Calculated properties

MgNi₇ [Fm3̄m, no. 225] (-1% isotropic strain within the (001) plane) was studied in DFT (PBEsol), where its theoretical band gap equals 0.00 eV.
Sr2Y2O2S3 [C2/m] was studied in HSE06 hybrid DFT, where its theoretical band gap equals 3.30 eV.
Within GW (G0W0@HSE06), CdAg₂GeTe₃S [Cm, no. 8] (Cm ordering, 67% unlike pairs) is found to have a theoretical band gap of 0.67 eV.
Within HSE06 hybrid DFT, ReWNb₂S₈ [Pmm2, no. 25] is found to have a theoretical band gap of 0.00 eV.
TaLaBa₂O₆ [R3̄, no. 148] (under 6 GPa) was studied in HSE06@PBE, where its theoretical band gap equals 5.45 eV.
In₂CuAgS₄ [P1, no. 1] was studied in HSEsol, where its theoretical band gap equals 0.46 eV.
Within DD-RSH-CAM, C₆HBr₂N₃O₆ [C2, no. 5] is found to have a theoretical band gap of 5.11 eV.
Within HSE12s, chalcopyrite cadmium germanium arsenide (under 0.5 GPa) is found to have a theoretical band gap of 0.61 eV. As measured, CdGeAs2 (I-42d) at ambient pressure has a band gap of 0.53 eV.
Al₃Rh₂Ru [P4/mmm, no. 123] was studied in vdW-DF-cx, where its theoretical band gap equals 0.00 eV.
Within GW (G0W0@PBE), WSSe [P6̄m2, no. 187] (-0.5% isotropic strain within the (0001) plane) is found to have a theoretical band gap of 1.29 eV. Measurements on WSSe (P3m1) find an optical gap of 1.89 eV (film, 1 layer, 4 K, reflectance contrast and photoluminescence).
Within RS-DDH, Si₃TeO₈ [C2, no. 5] (in the TeSe₃O₈ lattice) is found to have a theoretical band gap of 5.60 eV.
C₂₂H₁₉NOSe [P1, no. 1] (under 1 GPa) was studied in HSE06+D3(BJ), where its theoretical band gap equals 3.04 eV.
Within DFT (PBEsol), Al₅GaNi₆ [Cmmm, no. 65] is found to have a theoretical band gap of 0.00 eV.
Hf6VSb2 [P-62m] (at 3 GPa) was studied in DFT (PBEsol), where its theoretical band gap equals 0.00 eV.
HfVO4 [C2/m] was studied in HSE06 hybrid DFT, where its theoretical band gap equals 3.02 eV.
Within WC, Nb₂HfSi₂C₅ [P3m1, no. 156] is found to have a theoretical band gap of 0.00 eV.
Within HSE06 hybrid DFT, Al2PbZrO6 [R3] (R3 order with 100% unlike pairs) is found to have a theoretical band gap of 4.33 eV.
MgCo2O3 [Cmmm] was studied in HSE06 hybrid DFT (remark: doubtful), where its theoretical band gap equals 0.87 eV.
YCo2As2 [I4/mmm] was studied in HSE12s, where its theoretical band gap equals 0.00 eV.
Within evGW@r2SCAN, Ba2LaRuO6 [R-3] (+1% uniaxial strain along [0001]) is found to have a theoretical band gap of 2.48 eV.
Within HSE06+D3(BJ), Ti₂ZrSe₆ [P3̄1m, no. 162] (in the ZrSn₂Se₆ lattice) is found to have a theoretical band gap of 0.90 eV.
La2CF2 [R-3m] was studied in evGW0@r2SCAN, where its theoretical band gap equals 1.56 eV.
Within DFT-LDA, strontium superoxide [C2/c, no. 15] is found to have a theoretical band gap of 0.00 eV.
HgCd4S2Te3 [R3m] (on the lattice of HgZn4S2Te3) was studied in HSE06 hybrid DFT, where its theoretical band gap equals 0.53 eV.